Simulation summary

orthorhombic ScZrSi4 [Amm2, No. 38] by r2SCAN meta-GGA => cell volume per atom 16.7 Å3/atom
orthorhombic SnP2S6 [Fdd2, No. 43] by HSE06 hybrid DFT => calculated lowest direct bandgap 2.69 eV, calculated band gap including spin-orbit coupling 2.56 eV; vs measured: SnP2S6 (layered rhombohedral R3): band gap = 2.3 eV (single crystal, UV-Vis-NIR transmission)
orthorhombic BaPdSb [Pnma, No. 62] by r2SCAN meta-GGA => ρ_calc 7.45 g/cm³, signed distance to the hull of all other phases (positive above) 99 meV per atom, crystal binding energy relative to isolated atoms 3.83 eV/atom, DOS at the Fermi level 0.79 per eV per atom
rocksalt YS, element: Y, at: L by PBEsol, harmonic => lowest zone-centre optic phonon wavenumber calculated with PBEsol (negative when imaginary) 299 1/cm, highest Γ-point phonon frequency without LO-TO splitting (PBEsol) 299 1/cm, lowest cell-doubling zone-boundary phonon frequency from PBEsol (imaginary frequencies given as negative) 97 1/cm, most negative phonon frequency (PBEsol, 0 if no imaginary modes) 0 1/cm, ω_max (PBEsol phonons) 299 1/cm, ⟨ω_ph⟩ from PBEsol 201 1/cm
triclinic Li2SO4·H2O [P1, No. 1] by r2SCAN meta-GGA => net magnetization 0.00 μ_B/atom
orthorhombic Nb2Pt3Se8 [Pbam, No. 55] by HSE06 hybrid DFT => calculated band gap 1.02 eV
Cs3CuTiS4 [C2], temperature: 300 by r2SCAN meta-GGA => κ_L along the highest-κ direction at 300 K (r2SCAN, BTE) 0.70 W m-1 K-1, κ_lat along the lowest-conductivity axis (T = 300 K, BTE, r²SCAN) 0.25 W m-1 K-1, max/min LTC anisotropy at 300 K (DFT-r2SCAN + BTE) 2.86, mean κ_lat at 300 K with no phonon–isotope scattering (r2SCAN phonon BTE) 0.45 W m-1 K-1, mean relative phonon linewidth at 300 K (r2SCAN) 4.9 %, r2SCAN coherence fraction κ_C/(κ_P + κ_C) at 300 K 20 %
orthorhombic Zn2SbBF4 [Pna2_1, No. 33] by r²SCAN+rVV10 => cell volume per atom 17.6 Å3/atom
tetragonal La2MgSi2 [P4/mbm, No. 127] by r²SCAN+rVV10 => ρ_calc 4.71 g/cm³, signed distance to the hull of all other phases (positive above) -52 meV per atom, crystal binding energy relative to isolated atoms 4.71 eV/atom, DOS at the Fermi level 0.37 per eV per atom
BaTeO3 [R3m] by HSE06, on the structure from r²SCAN => HSE06 electronic dielectric constant 4.16
RbSr3SbO6 [R-3c] by r2SCAN meta-GGA => formation energy per atom -2.44 eV/atom
β-B2O3 [Cmc2_1, No. 36] by r²SCAN, of the electrons alone, at long wavelengths => refractive index anisotropy (Δn) 0.030, RI 1.703; vs measured: B2O3 (amorphous, dense glass): refractive index = 1.468 (at 589 nm, densified glass); B2O3 (hexagonal, P3121): size of the birefringence = 0.033
trigonal TiNb2CN2 [P-3m1, No. 164] by r2SCAN meta-GGA => ρ_calc 7.20 g/cm³, signed distance to the hull of all other phases (positive above) 69 meV per atom, crystal binding energy relative to isolated atoms 7.03 eV/atom, DOS at the Fermi level 0.41 per eV per atom
cubic Ca3GaN [Pm-3m, No. 221] by r2SCAN meta-GGA => formation energy per atom -0.71 eV/atom
C15 HfFe2 [Fd-3m, No. 227] by r2SCAN meta-GGA => net magnetization 1.23 μ_B/atom; vs measured: saturation moment per atom = 0.973 μB (MgCu2 type)
hexagonal Nb5Si3B [P6_3/mcm, No. 193] by r2SCAN meta-GGA => cell volume per atom 14.8 Å3/atom